EAM (force field) predicts that monoclinic TiW₃ (C2/m, No. 12) (+2% strain applied along the [010] axis) has a volume of 16 Å³ per atom. DFT (PBE) gives MgCoTi2O6 (R3) (+3.6% uniaxial strain along [1-100]) a volume of 11 Å³ per atom. DFT (PBE) predicts that trigonal ZrNb₂N₃ (P-3m1, No. 164) has a volume of 11 Å³ per atom. SevenNet-l3i5+D3(BJ) (machine-learned potential) gives Rh2O3(II)-type indium sesquioxide a volume of 13 Å³ per atom. When In2O3 (R-3c) is measured, the volume is 12.61 Å³/atom (diffraction). DFT (PBEsol) gives monoclinic Ni₅Ge₃ (C2/c, No. 15) (-1% (100) biaxial strain) a volume of 12 Å³ per atom. GFN1-xTB (tight binding) predicts that trigonal PbSi₇C₈ (P3m1, No. 156) has a volume of 12 Å³ per atom. DFT (PBE) predicts that BiRuO3 (R3c) (-0.8% biaxial strain in the (0001) plane) has a volume of 12 Å³ per atom. PBE+D3(BJ) predicts that hexagonal ordered InSe₀.₅S₀.₅ (P-6m2, No. 187) (+1.6% (0001) biaxial strain) has a volume of 28 Å³ per atom. Stillinger-Weber (force field) predicts that orthorhombic CdHgSTe (Pmm2, No. 25) (+2% (001) biaxial strain) has a volume of 30 Å³ per atom. MACE-MPA-0 (machine-learned potential) gives trigonal RuRhAl (P3m1, No. 156) a volume of 14 Å³ per atom. DFT (r2SCAN) predicts that TaV₂ Laves phase (Fd-3m, No. 227) has a volume of 15 Å³ per atom. When TaV2 (Fd-3m) is measured, the volume is 15.29 Å³/atom (diffraction). DFT (PBE) predicts that orthorhombic GeHf₂O₆ (C222, No. 21) has a volume of 22 Å³ per atom. PET-MAD-S 1.6 (machine-learned potential) gives TiW (Cmmm) (+2.4% uniaxial strain along [001]) a volume of 16 Å³ per atom. DFT (PBEsol) gives KFeHf2O6 (Pmmm) a volume of 14 Å³ per atom. GFN1-xTB (tight binding) predicts that Cu (Fm-3m) has a volume of 14 Å³ per atom. Experimentally, Cu (Fm-3m) has a volume of 11.49 Å³/atom (180 K, diffraction). DFT (PBEsol) predicts that monoclinic Si₈C₃Ge₅ (Cm, No. 8) has a volume of 17 Å³ per atom. PET-OMat-S (machine-learned potential) gives monoclinic MnFeGaAs (P2₁, No. 4) (+1.5% (010) biaxial strain) a volume of 14 Å³ per atom. DFT (r2SCAN) predicts that tetragonal KLiH₂S₂ (P-4m2, No. 115) has a volume of 21 Å³ per atom. SevenNet-l3i5 (machine-learned potential) gives MnFePtNi (Pmmm) (+0.8% biaxial strain in the (010) plane) a volume of 13 Å³ per atom. DFT (PBE) gives orthorhombic Dy₂Ni₂SiGe₂ (Cmcm, No. 63) a volume of 17 Å³ per atom. EAM (force field) predicts that WMo2Al (Ama2) (-2.4% uniaxial strain along [001]) has a volume of 16 Å³ per atom. MACE-MPA-0 (machine-learned potential) gives rhombohedral ZnCdGaAl₃O₈ (R3m, No. 160) a volume of 11 Å³ per atom. DFT (PBEsol) predicts that rhombohedral Ta₂NbW₂C₅ (R-3m, No. 166) (+3% (0001) biaxial strain) has a volume of 11 Å³ per atom. rev-vdW-DF2 gives SnTe (Cmcm) a volume of 32 Å³ per atom. In experiments on SnTe (Fm-3m), the volume is 31.45 Å³/atom (diffraction).